Crystal, Space group, Case, measured, Functional, Remark, Result
HfZrCN, P2/m, started as P2/m (form 2), -, DFT-PBEsol, -, computed band gap 0.00 eV
ordered ZnS0.5Se0.5, P3m1, (11-20)-plane biaxial strain: +1%, -, Stillinger-Weber (force field), -, E_strain 1.718 meV/atom; avg. in-plane stress (+ = tension) 1.238 GPa
lithium metatantalate, P4/mbm, -, "LiTaO3 (rhombohedral, R3c): formation enthalpy -1416 kJ/mol (powder, 298 K, oxide melt solution calorimetry with thermochemical cycle)", DFT-PBE, doubtful: it includes the strain energy of another functional's geometry, heat of formation -2.59 eV/atom
NiFe7B4, Amm2, under an applied pressure of 5 GPa, -, DFT-PBEsol, -, DOS within ~0.4 eV of EF 0.800 states/eV per atom; electron spin polarization in an energy window around EF -16.23 %; largest local magnetic moment (spin contribution) 1.981 μ_B
In2GeSiO7, C2/m, ordered C2/m structure with 100% unlike-atom pairs, -, DFT-PBEsol, doubtful: it includes the strain energy of another functional's geometry, heat of formation -1.99 eV/atom
ordered Ga0.75Al0.25As0.75P0.25, Amm2, -, -, HSE06@PBE, -, computed smallest valence-to-conduction band gap at the same k-point 1.716 eV
BiNaK2F6, P4/mmm, -, -, HSE06@PBE, -, computed smallest valence-to-conduction band gap at the same k-point 4.501 eV
Cd2AsCl, P3m1, (0001)-plane biaxial strain: -3.6%, -, PBEsol+D3(BJ), without LO-TO splitting, highest-frequency Γ mode without LO–TO splitting 257 cm⁻¹
SbNbP2Cl2, P-6m2, under an applied pressure of 2 GPa, -, PBE+D3(BJ), -, computed band gap 0.00 eV
AlAuNd, P63/mmc, -, -, DFT-PBEsol, -, DOS within ~0.2 eV of EF 2.345 states/eV per atom; electron spin polarization in an energy window around EF 73.96 %; largest local magnetic moment (spin contribution) 3.067 μ_B
L10 ZnNi, -, -, -, PET-OMAD-S (machine-learned potential), -, shear modulus (VRH average) 74.57 GPa; aggregate Young's modulus Y (VRH) 193.8 GPa; elastic stiffness constant C11 252.7 GPa; elastic stiffness constant C12 95.46 GPa; elastic stiffness constant C13 137.9 GPa; elastic stiffness constant C33 199.4 GPa
ordered W0.5Mo0.5S3, Cmmm, -, -, DFT-PBE, -, DOS within ~0.4 eV of EF 0.583 states/eV per atom